First-principles data

Fe2CoPt [Immm] | EAM (force field) | lowest q = 0 optical phonon frequency ν_opt (minus sign if imaginary): 94.00 cm-1
Gd2CuS4 [I4/mmm] | SevenNet-0 (machine-learned potential) | elastic constant C11: 169.4 GPa | elastic constant C12: 52.55 GPa | elastic constant C13: 60.38 GPa | elastic constant C33: 160.6 GPa | elastic constant C44: -43.49 GPa
WMoSe2Te2 [P-6m2] | r2SCAN+D3(BJ) | theoretical density: 8.394 g/cm3 | avg. NN distance r_NN: 2.626 angstrom | a-axis length: 3.408 angstrom | c-axis length: 13.62 angstrom | average of the 6 shortest interatomic distances from the Mo site: 2.697 angstrom
double perovskite Ba2YNbO6, biaxial ε_∥ = +0.75%, (001) plane | DFT-LDA | calculated E_gap: 2.74 eV [experimental value: unstrained Ba2YNbO6 (Fm-3m): band gap = 3.8 eV (powder, diffuse reflectance)]
LaSc2AlO6 [Pmn21] | r²SCAN | calculated E_gap: 4.14 eV
ZnSiN2 [P3m1], 3 GPa | GGA-PBE | mean atomic volume: 10.6 A^3/atom
Mo2S3Se [P3m1] | optB88-vdW | mean atomic volume: 19.2 A^3/atom
ordered Hf0.5Ti0.5O2 [I41md], (001)-plane biaxial strain: +2.25%, cell clamped out of plane | DFT-LDA | direction-averaged hole mass m_h (harmonic mean): 2.767 m₀ | strain energy E_s: 16.72 meV atom⁻¹ | average in-plane stress (σ_xx + σ_yy)/2 (tensile > 0): 10.02 GPa